When Cd1 P4 S1 Tl4 in No. 160 (at 1 GPa) is calculated with DFT (PBEsol), the volume per atom is 26.3 Å^3/atom.
When Al3P2As in P3m1 is calculated with PET-OMat-S (machine-learned potential), the volume per atom is 21.7 Å^3/atom.
We ran DFT-LDA on Ag2 Ga2 S1 Se3 in No. 160 and found that its volume per atom is 21.5 Å^3/atom.
In the lab, unstrained BaAl2O4 (P6322) shows a volume of 14.82 Å³/atom (diffraction). When BaAl₂O₄ (barium aluminate) in No. 182 (+0.75% uniaxial strain along [1-100]) is calculated with DFT (PBEsol), the volume per atom is 14.8 Å^3/atom.
We ran EAM (force field) on Au3 Ni1 in No. 139 and found that its volume per atom is 15.6 Å^3/atom.
We ran r2SCAN+rVV10 on Al1 In1 Ni2 Pt2 Ti2 in No. 115 (-0.5% uniaxial strain along [001]) and found that its volume per atom is 14.5 Å^3/atom.
When AuAg4Sn in C2/m is calculated with GAM, the volume per atom is 19.8 Å^3/atom.
We ran r2SCAN meta-GGA on Al2 In2 P3 Sb1 in No. 160 (+1% biaxial strain in the (11-20) plane) and found that its volume per atom is 25.6 Å^3/atom.
We ran MACE-MPA-0 (machine-learned potential) on Sb2 Ti1 W5 in No. 115 and found that its volume per atom is 16.9 Å^3/atom.
We ran HSE06 hybrid DFT on B1 Ga2 In1 N4 in No. 160 and found that its volume per atom is 11.0 Å^3/atom.
When Ag1 Al3 As2 Te2 in No. 115 (-0.8% biaxial strain in the (100) plane) is calculated with PBEsol+D3(BJ), the volume per atom is 25.2 Å^3/atom.
We ran SevenNet-0 (machine-learned potential) on TiZr2 in P6/mmm and found that its volume per atom is 20.8 Å^3/atom.
When Al1 In1 Sc1 Ti1 in No. 139 is calculated with DFT (PBEsol), the volume per atom is 18.7 Å^3/atom.
When C1 N4 Si2 in No. 41 (+1.2% uniaxial strain along [100]) is calculated with r2SCAN meta-GGA, the volume per atom is 13.3 Å^3/atom.
We ran MACE-MPA-0 (machine-learned potential) on C6 Li2 N6 Ru1 Zn1 in No. 225 and found that its volume per atom is 18.5 Å^3/atom.
We ran DFT-LDA on B5 P3 Sb2 in No. 160 and found that its volume per atom is 13.7 Å^3/atom.
We ran optB86b-vdW on Mg4 S4 Se1 Te1 Zn2 in No. 8 and found that its volume per atom is 23.8 Å^3/atom.
When OsP4 in C2221 is calculated with DFT (PBEsol), the volume per atom is 15.4 Å^3/atom.
When Cr1 Fe3 Zr2 in No. 166 is calculated with DFT-LDA (remark: not the ground state; doubtful: it relaxed to a cell whose proportions differ from the given one's by over 8%), the volume per atom is 13.2 Å^3/atom.
We ran DFT (PBEsol) on Mg1 Ni1 Y2 in No. 123 and found that its volume per atom is 22.7 Å^3/atom.
When delta-rubidium lead iodide is calculated with DFT (PBEsol), the volume per atom is 41.9 Å^3/atom.
When InAsO4 in Cmmm is calculated with DFT-LDA, the volume per atom is 11.0 Å^3/atom.
Measurements on unstrained ScCu2In (Fm-3m) find a volume of 16.09 Å³/atom (diffraction). When Heusler ScCu₂In (+1% biaxial strain in the (001) plane) is calculated with DFT (PBEsol), the volume per atom is 15.9 Å^3/atom.
When Ge2 Nb1 Si2 W1 in No. 12 is calculated with HSE06 hybrid DFT, the volume per atom is 14.7 Å^3/atom.
When C3 Hf2 Ta1 in No. 139 is calculated with DFT (PBEsol), the volume per atom is 11.7 Å^3/atom.
Measurements on MgAl2C2 (P-3m1) find a volume of 11.49 Å³/atom (298 K, diffraction). We ran DFT (PBEsol) on T2-MgAl₂C₂ in No. 164 and found that its volume per atom is 11.4 Å^3/atom.
We ran r2SCAN meta-GGA on Hf2 In1 Nb2 in No. 139 and found that its volume per atom is 20.3 Å^3/atom.
When As1 Lu1 Nb1 O8 Y1 in No. 119 is calculated with LDA+U, the volume per atom is 13.2 Å^3/atom.
When SnCdTe2 in P3m1 is calculated with rVV10, the volume per atom is 34.8 Å^3/atom.
When La3 Mn1 Sb1 in No. 99 is calculated with r2SCAN-L, the volume per atom is 28.8 Å^3/atom.
We ran HSE06 hybrid DFT on Pd3 W1 in No. 69 and found that its volume per atom is 14.6 Å^3/atom.
We ran r2SCAN meta-GGA on Ni5Au in P4/mmm and found that its volume per atom is 11.8 Å^3/atom.